Computed values

Calculations on TaSb3O7 (C222_1) with HSE06 yield a calculated Eg of 2.02 eV.
Calculations on Cd11Zn4ZrTe16 (I-42m) with HSE06 yield a calculated Eg of 0.32 eV.
Calculations on Ge2Sb2Se5 (P-3m1) with HSE06 yield a calculated Eg of 0.46 eV.
With HSE06, we obtain for Y2GaSbO7 (Imma) a calculated Eg of 4.35 eV.
Calculations on Bi3AsTe6 (R3m) with HSE06 yield a calculated Eg of 0.50 eV.
With r2SCAN, we obtain for Sc5As4S (Immm) a calculated Eg of 0.00 eV.
Calculations on Lu16Cu15MnO48 (P1) with r2SCAN+U yield a calculated Eg of 0.36 eV.
With r2SCAN+rVV10, we obtain for Y5SnTe5 (C2/m) a calculated Eg of 0.00 eV.
Calculations on Mg2Pt5Ge (Pbam) with r2SCAN yield a calculated Eg of 0.00 eV.
With GW (G0W0 from r2SCAN), we obtain for Ge2SiSe6 (C2/c) (start: r²SCAN) a calculated Eg of 2.36 eV.
Calculations on molybdite (MoO3) with DD-r2SCANH with spin-orbit coupling yield a calculated Eg of 3.91 eV. In experiments on it, the band gap is 3.2 eV (orthorhombic alpha-MoO3).
With r2SCAN, we obtain for Y5Ir2Te2 (Cmce) a calculated Eg of 0.00 eV.